compound & symmetry & case & theory & remark & result & experiment \\
\hline
La2BiO2 & I4/mmm & Sc substituting for La, 1 in 10 & mBEEF & doubtful: it includes the strain energy of another functional's geometry & energy of substitution 0.92 eV & - \\
SrAuF$_{4}$ (strontium gold fluoride) & I4/mcm, No. 140 & neutral Au self-interstitial, 24 atoms per supercell & r²SCAN & - & electronic DOS in a window of about ±0.4 eV centered on the Fermi energy 0.261 states/eV per atom & - \\
TiSnPtS$_{6}$ (titanium tin platinum sulfide) & R3, No. 146 & nanosheet, 3 layers thick & HSEsol & doubtful: the cells may differ in a second way, such as a distortion that only some of them made, so their differences needn't come from the stated change & conduction band minimum below the vacuum level 5.43 eV & - \\
(110) zinc-blende CuI surface & - & 10.5 Å thick & r²SCAN & - & calculated band gap 2.02 eV & bulk CuI (F-43m): band gap = 3.0 eV (approximate) \\
(100) intermetallic Y$_{2}$Co$_{2}$Zn surface & Immm, No. 71 & 6.1 Å thick & r²SCAN & - & electronic DOS in a window of about ±0.2 eV centered on the Fermi energy 0.920 states/eV per atom & - \\
YB$_{6}$ (yttrium boride) & Pm-3m, No. 221 & (110) surface, 14.4 Å thick & DFT-LDA & - & electronic DOS in a window of about ±0.2 eV centered on the Fermi energy 0.193 states/eV per atom & - \\
CrWNb$_{2}$C$_{2}$ & P4mm & (110) surface, 6.7-Å-thick slab & GGA-PBEsol & - & electronic DOS in a window of about ±0.2 eV centered on the Fermi energy 0.640 states/eV per atom & - \\
PbHfO$_{3}$ (lead hafnium oxide) & R-3, No. 148 & (11-20) surface, 11.0 Å thick & HSE & - & calculated minimum direct band gap 4.649 eV & bulk PbHfO3 (perovskite, Pbam): band gap = 3.4 eV (optical measurement) \\
intermetallic SrLa$_{3}$Au$_{4}$ & P4/mmm, No. 123 & neutral La-site vacancy (site 3 of 3), 32 atoms per supercell & r²SCAN & - & electronic DOS in a window of about ±0.4 eV centered on the Fermi energy 0.759 states/eV per atom & - \\
Pb$_{5}$SnS$_{6}$ (lead tin sulfide) & C2/m, No. 12 & neutral Sn self-interstitial, 36-site supercell, all Δμ = 0 relative to the elemental phases & r²SCAN & - & E$_{f}$ 2.51 eV & - \\
(100) intermetallic Fe$_{8}$Sn surface & I4/mmm, No. 139 & 11.3 Å thick & GGA-PBEsol & doubtful & electronic DOS in a window of about ±0.2 eV centered on the Fermi energy 1.014 states/eV per atom; spin polarization near the Fermi level 2.24 %; highest spin moment of any atom 2.878 μ_B & - \\
(110) intermetallic MgYPdAu surface & F-43m, No. 216 & 7.2 Å thick & GGA-PBEsol & - & surface energy γ 1.09 J/m² & - \\
(100) intermetallic W$_{6}$Ag surface & C2/m, No. 12 & 9.4 Å thick & EAM (force field) & - & surface energy γ 3.05 J/m² & - \\
Sn$_{2}$SiN$_{4}$ & Imma, No. 74 & - & PET-OMAD-S+D3(BJ) (machine-learned potential) & - & V/N 11.3 Å³ per atom & - \\
SiSSe & P2$_{1}$/c, No. 14 & - & SevenNet-l3i5+D3(BJ) (machine-learned potential) & - & formation energy per atom -0.58 eV/atom & - \\
(100) intermetallic InSnBi surface & I4mm, No. 107 & 5.4 Å thick & GGA-PBEsol & doubtful & electronic DOS in a window of about ±0.2 eV centered on the Fermi energy 0.490 states/eV per atom & - \\
SrAg2InGa & Imm2 & (010) surface, 4.5 Å film & r²SCAN & - & work function φ 3.58 eV & - \\
CsAuF$_{6}$ (cesium gold fluoride) & R-3, No. 148 & (11-20) surface, 4.0 Å thick & r²SCAN & - & mean NN distance 2.056 angstrom; film thickness t from the outermost nuclear positions 2.960 angstrom; minimum atomic pair distance r$_{min}$ 1.910 angstrom & - \\
ordered Ga$_{1.5}$Al$_{0.5}$NSb & P1, No. 1 & - & BLYP & - & electronic DOS in a window of about ±0.4 eV centered on the Fermi energy 0.182 states/eV per atom & - \\
(110) intermetallic Y$_{2}$NiIn surface & P4/mmm, No. 123 & 7.2 Å thick & MGGAC & - & electronic DOS in a window of about ±0.2 eV centered on the Fermi energy 0.834 states/eV per atom & - \\
Li$_{2}$LaBiSe$_{4}$ (lithium lanthanum bismuth selenide) & P2/m, No. 10 & Sb incorporated on the Se sublattice (next to 2 Bi, 1 La and 3 Li), 1/16 substitution & GGA-PBEsol & - & energy of substitution 2.19 eV & - \\
ordered PtS$_{1.5}$Se$_{0.5}$ & P3m1, No. 156 & neutral Cu at an interstitial site, 36-site supercell, all Δμ = 0 relative to the elemental phases & rVV10 & - & E$_{f}$ 1.19 eV & - \\
(100) intermetallic PtAl$_{3}$ surface & Pnma, No. 62 & 13.7 Å thick & DFT-LDA & - & work function φ 4.52 eV & - \\
ScZr$_{5}$N$_{6}$ (scandium zirconium nitride) & C2/m, No. 12 & (010) surface, 14.5 Å thick & HSE & - & work function φ 2.35 eV & - \\
RuRh8 & I4/mmm & - & HSE & - & electronic DOS in a window of about ±0.2 eV centered on the Fermi energy 0.772 states/eV per atom & - \\
Ta$_{2}$MoS$_{5}$Se & - & neutral Ta-site vacancy in a sheet, 36 atoms per supercell & r²SCAN & - & thickness between the outermost atoms 3.334 angstrom; average outward breathing displacement of the defect's nearest neighbours 0.026 angstrom; maximum displacement of a host atom from its unrelaxed position 0.113 angstrom & - \\
NiSnSb & Pmn21 & (100) surface, 10.3 Å film & DFT-LDA & - & work function φ 4.55 eV & - \\
intermetallic TaPd & P4/nmm, No. 129 & In incorporated on the Pd sublattice, 1/16 substitution & rev-vdW-DF2 & doubtful: it includes the strain energy of another functional's geometry & energy of substitution 1.45 eV & - \\
intermetallic Nb$_{5}$MoSn$_{2}$ & P-4m2, No. 115 & - & WC & - & electronic DOS in a window of about ±0.4 eV centered on the Fermi energy 1.044 states/eV per atom & - \\
BaFe$_{2}$Si$_{2}$ (barium iron silicide) & I4/mmm, No. 139 & - & PBEsol+DMFT & - & maximum long-time d-shell magnetic moment in the paramagnetic phase 0.406 μ_B; largest equal-time local magnetic moment of any d shell 1.718 μ_B; quasi-particle mass in units of the bare band mass 1.528 & - \\
ordered In$_{0.5}$Al$_{0.5}$N & P3m1, No. 156 & neutral N-site vacancy (next to 3 Al and 1 In), 36 atoms per supercell & DD-r²SCANH & - & calculated widest band gap in the vicinity of the Fermi level 2.497 eV; calculated energy gap between occupied and unoccupied states 0.000 eV & In0.5Al0.5N (alloy, wurtzite, P63mc): optical gap = 2.56 eV (film, sputtered on sapphire, degenerate n-type 10^20-10^21 cm-3, Burstein-Moss shifted) \\
Al2Se5 & Cc & - & PET-MAD-S 1.6+D3(BJ) (machine-learned potential) & - & incompressibility 21 GPa & - \\